TaNbWC3 (I4mm) / GGA-PBE / volume 11.0 Å³ per atom
Bi2ScAlO6 (P4/mmm) / GGA-PBE / calculated smallest direct gap 1.011 eV
Ni9GaAl2 (P4/mmm), +3% uniaxial strain along [100], other dimensions held / DFT-LDA / mean distance to the nearest neighbour 2.465 Å / shortest distance from Ga to its first shell of neighbours 2.466 Å / longest distance from Ga to its first shell of neighbours 2.505 Å
Hg2Mg3S4Se (R3m) / PW91 / mean electron effective mass 0.11 electron masses
SiGe (Amm2), +1.2% biaxial strain in the (100) plane / GGA-PBE / energy relative to the unstrained cell 3.377 meV/atom / mean in-plane stress, positive in tension 2.014 GPa
Ti3Co3Ge2Si (P-62m), +0.5% biaxial strain in the (0001) plane / GGA-PBE / volume 13.6 Å³ per atom
ScGa3B3 (R3m) / DFT-LDA / density of states within about 0.2 eV of the Fermi level 0.360 states/eV per atom
Mg3Sb (Pm-3m) / r2SCAN meta-GGA / bulk modulus 47 GPa
TaWN2 (Imm2) / GGA-PBE / longest distance from W to its first shell of neighbours 2.229 Å
FeMoAs2 (Pmn2_1), -1.5% biaxial strain in the (100) plane / GGA-PBE / calculated band gap 0.00 eV
monoclinic indium(II) selenide / PBE+D3(BJ) / lattice constant a 11.88 Å / lattice constant b 4.138 Å / lattice constant c 4.505 Å / density 6.214 g/cm³ / mean distance to the nearest neighbour 2.688 Å / β of the conventional cell 110.8 ° [measured: InSe (phase not stated): density = 5560 kg/m³]
lanthanum scandium oxide (LaScO3) (P3m1) / DFT-LDA / volume 13.2 Å³ per atom [measured: LaScO3 (Pnma): volume = 13.31 Å³/atom (diffraction)]
AlF3 (Pm-3m), -1.5% uniaxial strain along [001] / PET-OMat-S (machine-learned potential) / energy relative to the unstrained cell 2.559 meV/atom / uniaxial stress, positive in tension -4.763 GPa
Mn6SSe4Te (P3m1) / r2SCAN meta-GGA / density of states within about 0.4 eV of the Fermi level 0.114 states/eV per atom / spin polarisation near the Fermi level -30.82 % / largest spin moment on one atom 4.472 μB
PtZrTiS6, nanosheet / GGA-PBEsol / hole mass (harmonic mean over directions) 0.417 m_e
cubic lanthanum aluminium oxide, +1.6% biaxial strain in the (001) plane, other dimensions held / GGA-PBE / mean electron effective mass 0.59 electron masses
Bi5SbSeTe8, nanosheet, +1% biaxial strain in its plane / r2SCAN meta-GGA / calculated smallest direct gap 1.177 eV
ScLuF6 (P2/m) / GGA-PBEsol / formation energy -3.90 eV per atom
MnPd (R-3m) / PW91 (remark: not the ground state) / net magnetic moment 2.16 μB per atom
quartz-type gallium(III) phosphate / MACE-MPA-0 (machine-learned potential) / formation energy -2.30 eV per atom [measured: formation enthalpy = -1413 kJ/mol, or -2.441 eV/atom (trigonal)]
SnPtTe4 (P2/m) / PBE+D3(BJ) / mean distance from the Te site to its 3 nearest neighbours 2.859 Å
Na4Zn2CS2 (P4/mmm) / GGA-PBE / volume 19.0 Å³ per atom
spinel zinc iron oxide (Fd-3m), spins ferromagnetic / WC (remark: doubtful) / net magnetic moment 1.06 μB per atom
titanium nickelide (TiNi) (P-6m2) / EAM (force field) / volume 14.5 Å³ per atom [measured: TiNi (P21/m): volume = 13.73 Å³/atom (diffraction)]
copper thiogallate (CuGaS2) (P4/mmm), -0.8% uniaxial strain along [001] / PBEsol+D3 / density of states within about 0.2 eV of the Fermi level 0.373 states/eV per atom / mean Fermi velocity 7.050 10⁵ m/s
CoAu2Cu3 (P2/m), +0.5% biaxial strain in the (001) plane / GGA-PBE / calculated band gap 0.00 eV
SnGeS2Te2 (Pm), at 3 GPa / PBE+D3 / volume 23.9 Å³ per atom
SnSiGe2 (P-4m2) / r2SCAN meta-GGA / elastic Debye temperature 350.2 K
WMoO6 (Amm2) / GW (G0W0@PBE) / calculated smallest direct gap 2.418 eV
MoSn3S8 (R-3m), -1.2% biaxial strain in the (0001) plane / r2SCAN meta-GGA / lattice constant a 7.308 Å / lattice constant c 17.76 Å / density 4.296 g/cm³ / mean distance to the nearest neighbour 2.494 Å / shortest distance from Sn to its first shell of neighbours 2.581 Å / longest distance from Sn to its first shell of neighbours 2.584 Å
Ca2AlAsO6 (Fm-3m), at 6 GPa / GGA-PBEsol / mean electron effective mass 0.36 electron masses
SnSi3Ge4 (P-43m), +2% biaxial strain in the (001) plane / r2SCAN meta-GGA / calculated smallest direct gap 0.315 eV